CuAu-I-type PtMn, (110) plane strained biaxially by +2.25%; HSEsol; computed band gap 0.00 eV; vs experimental value: unstrained PtMn (P4/mmm): band gap = 0 eV (metallic, no gap)
HfPt2Se4Te2 (space group P-3m1), on the lattice of TiPt2Se4Te2; r²SCAN+rVV10 (remark: without LO-TO splitting); top optical phonon 223 cm-1
Sr2Pb3GeSb3As (space group Cm); LAK (remark: doubtful: it includes the strain energy of another functional's geometry); energy of mixing from Sr2Ge4Sb3As and Sr2Pb4Sb3As in the Cm structure -0.153 meV/atom
orthorhombic In4AlP4As (space group Imm2, no. 44), (010) plane strained biaxially by -1.5%; r²SCANh; computed band gap 1.74 eV
cubic Sc2AlIn (space group Fm-3m, no. 225); hybrid DFT (HSE06); computed band gap 0.00 eV
trigonal Y2Se2Te (space group P-3m1, no. 164), fixed Y2S2Te cell; DFT (r2SCAN) (remark: without LO-TO splitting); top optical phonon 224 cm-1
trigonal Hg3Sb2AsP3 (space group P31m, no. 157); r²SCAN+D3(BJ); density 6.729 g/cm³; mean distance to the nearest neighbour 2.783 Å; lattice constant a 6.218 Å; lattice constant c 7.468 Å; mean distance from As to its 3 nearest neighbours 2.358 Å; mean distance from Sb to its 3 nearest neighbours 2.564 Å
orthorhombic HfTaSi (space group Ima2, no. 46), fixed HfZrSi cell; DFT (r2SCAN); density of states within about 0.2 eV of the Fermi level 0.552 states/eV per atom